DFT results

MgSe (P4_222) by r²SCAN -> enthalpy of formation -1.20 eV/atom [experiment: MgSe (Fm-3m): formation enthalpy -293 kJ/mol (powder, tabulated experimental enthalpy)]
Rh7IrAl8 (R3m) by r²SCAN -> net spin moment 0.00 μB per atom
AlO(NO3) (P6_3/m) by r²SCAN -> volume per atom 15.6 A^3/atom
Rb2Pt3TiI6Cl6 (P-1) by r²SCAN -> D_calc 4.98 g cm⁻³, decomposition energy ΔEd (compound minus competing phases) 51 meV per atom, cohesive energy Ec 3.25 eV/atom
Hf2VAu (Imm2) by r²SCAN -> calculated VBM–CBM gap 0.00 eV
Li5Ca3GeN5 (P1) by r²SCAN -> enthalpy of formation -0.69 eV/atom
Mg5SiP2 (P21/c) by r2SCAN+rVV10 -> D_calc 2.04 g cm⁻³, decomposition energy ΔEd (compound minus competing phases) 36 meV per atom, cohesive energy Ec 3.17 eV/atom
Pt3P4 (P1) by r2SCAN+rVV10 -> volume per atom 15.7 A^3/atom
CsMnCdBi2 (P4_2/mmc) by r²SCAN -> enthalpy of formation -0.28 eV/atom
Sn2GeO4 (P21) by r2SCAN+rVV10 -> enthalpy of formation -1.62 eV/atom
tetragonal TlInSe2 (I4/mcm) by r2SCAN+rVV10 -> lowest Γ-point optical vibrational wavenumber 21 cm⁻¹, wavenumber of the highest vibrational mode at the Brillouin zone center with TO–LO splitting 235 cm⁻¹
Rh4SbTe3 (P-6m2) by r²SCAN -> D_calc 9.62 g cm⁻³, decomposition energy ΔEd (compound minus competing phases) 40 meV per atom, cohesive energy Ec 4.28 eV/atom, DOS(EF) 0.47 per eV per atom
KCo3Os4O12 (Im-3), (100) surface plane by r²SCAN -> specific surface energy 1.31 J m-2
Cu2SeO6 (C2/m) by r2SCAN+rVV10 -> maximum atomic magnetic moment μ_max 0.67 μB, saturation magnetisation μ_0M_s 0.11 T, E(lowest non-FM order) − E(FM) 7 meV per magnetic atom
La5Rh3Se2 (P-3m1), (0001) surface plane by r²SCAN -> specific surface energy 0.82 J m-2
Sc3MoN5 (C2/m) by r²SCAN -> calculated VBM–CBM gap 0.00 eV
ordered Mg0.25Zn0.75S (R-3m) by r²SCAN -> enthalpy of formation -0.91 eV/atom
Ti2Mo3Al5 (R-3m) by r²SCAN -> enthalpy of formation -0.12 eV/atom
BaS2 (I4/mcm) by HSEsol -> volume per atom 26.6 A^3/atom [experiment: BaS2 (C2/c): volume 29.04 Å³/atom (diffraction)]
Pd3Si (Cmcm), non-spin-polarized by r²SCAN -> D_calc 9.96 g cm⁻³, cohesive energy Ec 4.83 eV/atom, DOS(EF) 0.366 per eV per atom [experiment: Pd3Si (cementite (D011), Pnma): density 10.12 g/cm³ (calculated from X-ray cell)]
Cu2Be (Fd-3m) by r²SCAN -> D_calc 7.28 g cm⁻³, decomposition energy ΔEd (compound minus competing phases) 76 meV per atom, cohesive energy Ec 3.86 eV/atom, DOS(EF) 0.25 per eV per atom
SrC2-II (C2/c) by r²SCAN -> volume per atom 19.3 A^3/atom [experiment: volume 19.25 Å³/atom (diffraction)]
TiWSn2 (P-1) by r²SCAN -> enthalpy of formation -0.08 eV/atom
SrCd2O3 (P-3m1) by AFQMC on cohesion (against r2SCAN) -> ΔE_coh (AFQMC − DFT) -0.04 eV/atom
NaIn2Bi (Pmma) by r2SCAN+rVV10 -> D_calc 7.16 g cm⁻³, cohesive energy Ec 2.41 eV/atom, DOS(EF) 0.402 per eV per atom
ordered NiHf0.5Zr0.5S3 (C2/m) by r2SCAN+rVV10 -> enthalpy of formation -1.14 eV/atom
LiAlH4 (P2_1/c) by r2SCAN0 -> calculated VBM–CBM gap 5.85 eV
MgCoCuZn2As3 (P21/m) by r2SCAN+rVV10 -> D_calc 6.09 g cm⁻³, decomposition energy ΔEd (compound minus competing phases) 135 meV per atom, cohesive energy Ec 3.14 eV/atom, DOS(EF) 0.26 per eV per atom
SrTeF6 (P2_12_12_1) by r²SCAN -> D_calc 4.25 g cm⁻³, decomposition energy ΔEd (compound minus competing phases) 11 meV per atom, cohesive energy Ec 4.16 eV/atom
La4Co2Sn5 (C2/m) by r²SCAN -> volume per atom 26.8 A^3/atom
VO2 (P2_1/c) by r2SCAN+U -> incompressibility 161 GPa [experiment: bulk modulus 213 GPa (monoclinic M1, 300 K, high-pressure powder XRD)]
LaNbV2Se5 (P1) by r2SCAN+rVV10 -> volume per atom 21.3 A^3/atom